Calculations on PtNiGe2 in Pmc21, orthorhombic with DFT-PBE yield a lattice constant a of 3.596 Å, a lattice constant b of 6.052 Å, a lattice constant c of 5.605 Å, a density of 10.87 g/cm³, a mean distance to the nearest neighbour of 2.424 Å and a shortest distance between two atoms of 2.409 Å.
With BLYP, we obtain for the (010) surface of Zr3WRu2Si3 in Amm2 (5.9 Å film) a work function of 3.22 eV.
Calculations on SnCO4(1 0 0) in I-4, tetragonal (7.3 Å film) with PBE+D3 (remark: doubtful: it includes the strain energy of another functional's geometry) yield a surface energy of 0.72 J/m2.
Calculations on In2PAs in Pm with DFT-PBEsol yield a lattice constant a of 7.309 Å, a lattice constant b of 4.225 Å and a lattice constant c of 10.34 Å.
With DFT-r2SCAN, we obtain for neutral silver on the strontium site (AgSr) in SrAg2Ge2 in I4/mmm, tetragonal (25-atom cell) a mean outward shift of the defect site's first shell of neighbours of -0.011 Å and a largest shift of a host atom of 0.106 Å.
With DFT-PBE, we obtain for a neutral bismuth vacancy defect (VBi) in rhombohedral bismuth ferrite in R3c, rhombohedral (30-atom cell) a mean outward shift of the defect site's first shell of neighbours of 0.251 Å and a largest shift of a host atom of 0.367 Å.
Calculations on InGaAl3P2As3 in Cm, monoclinic with PBE+D3(BJ) yield a hole mass (harmonic mean over directions) of 0.202 m_e.
Calculations on FePTe3 in C2/m, monoclinic with PET-OMat-S (machine-learned potential) (remark: doubtful: it includes the strain energy of another functional's geometry) yield an energy of formation of 0.02 eV/atom.
With HSE06@PBE, we obtain for the (001) surface of K4NaCl5 in I4/m (6.1 Å film) an ionization energy of 7.29 eV.
With DFT-PBEsol, we obtain for neutral silicon on the tin site (SiSn) in SnSi5C6 in P3m1, trigonal (48-atom cell, from the pure elements) a defect formation energy of -3.30 eV.
With DFT-PBE, we obtain for oxygen at the carbon position (OC) in LiC6 in Cmmm, orthorhombic (1 in 24) a density of states within about 0.4 eV of the Fermi level of 0.111 states/eV per atom.
Calculations on RuNiCu3(1 1 0) in I4mm, tetragonal (3.6 Å film) with DFT-PBEsol (remark: doubtful) yield a net moment of 0.19 μB/atom.
Calculations on the (0001) surface of rhombohedral Bi in R-3m (7.8 Å film) with WC (remark: doubtful: it includes the strain energy of another functional's geometry) yield a surface energy of 0.31 J/m2. Experimentally, Bi (phase not stated) has a mean surface energy of 0.501 J/m² (509 to 518 K).
With AM05, we obtain for Ba2Pd4BiAs3 in I4mm, tetragonal a density of states within about 0.4 eV of the Fermi level of 0.582 states/eV per atom.
With HSE03, we obtain for sinoite (disilicon dinitride oxide) a theoretical band gap of 6.16 eV.
With PBE0@PBE, we obtain for a two-dimensional crystal of Sb4SSeTe4 in Cm, monoclinic (1 layer) a theoretical smallest direct gap of 1.792 eV.
With revPBE+D3, we obtain for AlGaCO in Pm a density of states within about 0.4 eV of the Fermi level of 0.103 states/eV per atom.
Calculations on Zn2SnSiO6 in R3, rhombohedral with DFT-PBE yield a volume of 10.2 Å³/atom.
Calculations on neutral interstitial selenium (Se_i) in CdSnSeTe in R3m, rhombohedral (28-atom cell, from the pure elements) with DFT-PBE yield a defect formation energy of 0.99 eV.
Calculations on a neutral phosphorus vacancy defect (VP) in ZnSnAsP in Cc, monoclinic (32-atom cell, from the pure elements) with r2SCAN+D3(BJ)-ATM (remark: doubtful: it includes the strain energy of another functional's geometry) yield a defect formation energy of 1.97 eV.
Calculations on indium at the gallium position (InGa) in GaAlO3 in R3c, rhombohedral (1 in 8) with WC (remark: doubtful: it includes the strain energy of another functional's geometry) yield a substitution energy of 1.32 eV.
Calculations on Cs2Tl2Cl3F3 in R3m, rhombohedral with PET-MAD-S 1.6+D3(BJ) (machine-learned potential) yield an energy of formation of -2.06 eV/atom.
With BLYP, we obtain for the (110) surface of Fe2CoNi in P4/mmm (4.0 Å film) (remark: doubtful: the cells may differ in a second way, such as a distortion that only some of them made, so their differences needn't come from the stated change) a net moment of 2.01 μB/atom.
With DFT-PBE, we obtain for Pd2In3 in P-3m1, trigonal a lattice constant a of 4.615 Å, a lattice constant c of 5.632 Å, a density of 8.907 g/cm³, a mean distance to the nearest neighbour of 2.789 Å and a shortest distance between two atoms of 2.788 Å. In the lab, Pd2In3 (P-3m1) shows a = 4.537, c = 5.508 Å.